| compound | space group | case | method | remark | atomic volume [Å³/atom] | experiment |
|---|---|---|---|---|---|---|
| HfTiNbPb | P4mm | - | DFT (PBEsol) | - | 20 | - |
| Rb2Si2Se5 | C2/c | -1.2% biaxial strain in the (001) plane | DFT (PBEsol) | - | 32 | - |
| Cd2 S1 Se3 Sn1 | Cm | +2.4% uniaxial strain along [001] | HSE06 hybrid DFT | - | 30 | - |
| Ti-Au compound Ti4Au | Fmmm | - | r2SCAN meta-GGA | - | 17 | - |
| lead sulfide (Pb2S3) | P21/c | - | DFT (PBEsol) | - | 25 | - |
| Ba3 F18 Ge1 Sn2 | R32 | - | DFT (PBEsol) | - | 18 | - |
| potassium sodium uranium bromide (K2NaUBr6) | Fm-3m | - | DFT (PBEsol) | - | 36 | - |
| NaLi2CrO4 | I-42m | - | DFT (PBEsol) | - | 11 | - |
| Pd1 Se3 Sn1 Te1 | P21 | -1% uniaxial strain along [010] | PET-MAD-S 1.6 (machine-learned potential) | - | 27 | - |
| Pt-Cu-Ga compound Pt2Cu2Ga | R-3m | - | HISS | - | 14 | - |
| rubidium silver bismuth fluoride (Rb2AgBiF6) | Fm-3m | - | r2SCAN meta-GGA | - | 20 | - |
| CHN5O3 | Cc | - | HSE06+D3 | - | 11 | volume = 11.22 Å³/atom (173 K, diffraction) |
| MnAg3Se4 | I-42m | spins alternating (101) planes | DFT (PBEsol) | - | 24 | - |
| Hf1 La1 O6 Sb1 | P312 | - | HSE06 hybrid DFT | - | 14 | - |
| nickel iridium palladium germanide (Ni4IrPdGe2) | P-4m2 | - | DFT (PBEsol) | - | 12 | - |
| L10 NiFe | P4/mmm | +3% uniaxial strain along [100] | DFT (PBEsol) | not the ground state | 11 | unstrained NiFe (P4/mmm): volume = 11.49 Å³/atom (diffraction) |
| magnesium copper titanium telluride (MgCu2TiTe4) | I-42m | - | HSE06 hybrid DFT | - | 29 | - |
| Gd2Sc2O | P4/mmm | at 8 GPa | r2SCAN meta-GGA | - | 20 | - |
| alpha-oxygen (O) | - | -4.5% biaxial strain in the (100) plane | DFT-LDA | - | 14 | - |
| GeC | P3m1 | at 6 GPa | DFT (PBEsol) | - | 12 | - |
| barium bismuth oxide (Ba2Bi2O7) | C2/m | - | r2SCAN meta-GGA | - | 22 | - |
| sodium thallium niobium oxide (Na2TlNbO4) | I-42m | -1% biaxial strain in the (110) plane | DFT (PBEsol) | - | 16 | - |
| Co-Ru compound CoRu2 | Cmcm | - | HSE03 | - | 12 | - |
| Pb4CdSe3Te2 | R-3m | - | r2SCAN meta-GGA | - | 30 | - |